MgMoN2 (space group P63/mmc); r2SCAN; average volume per atom 9.6 Å^3/atom [experiment: volume 9.68 Å³/atom (298 K, diffraction)]
SrRh4Ga6 (space group P-6m2); r2SCAN; average 700–1350 nm optical absorption per particle volume for a small spherical nanoparticle in water 3.9 μm² per μm³; average 400–700 nm optical absorption per particle volume for a small spherical nanoparticle in water 19.2 μm² per μm³
AsTe (space group Fm3̄m); r²SCAN+rVV10; magnetic moment 0.00 μB per atom
Ba₂GeP (space group Pnma); r²SCAN+rVV10; ρ 4.53 g/cm³; signed distance to the hull of all other phases (positive above) 138 meV per atom; atomisation energy per atom 3.91 eV atom⁻¹; density of states at the Fermi level 0.37 per eV per atom
Na3Al(PO4)2 (space group P-4c2); r²SCAN+rVV10; lowest optical phonon frequency at Γ 69 cm⁻¹; wavenumber of the highest vibrational mode at the Brillouin zone center with TO–LO splitting 1197 cm⁻¹
Li2BaCdP2 (space group P3m1); r2SCAN; ρ 4.23 g/cm³; signed distance to the hull of all other phases (positive above) -9 meV per atom; atomisation energy per atom 3.06 eV atom⁻¹
LiAuS₂ (space group Cm); PBE; magnetic moment 0.00 μB per atom
HoLuNb₂C₄ (space group Imma); r2SCAN (remark: 4f moments left out); magnetic moment 0.00 μB per atom
WAl₂ (space group I4/mmm); r2SCAN; computed Eg 0.00 eV
CrOBr₂ (space group Immm); r²SCAN+rVV10; magnetic moment 0.00 μB per atom
SrSn₂P₂ (space group R3̄m); r2SCAN; formation energy from the elements -0.60 eV atom⁻¹
CsInTeCl₆ (space group F4̄3m); rev-vdW-DF2; average volume per atom 29.9 Å^3/atom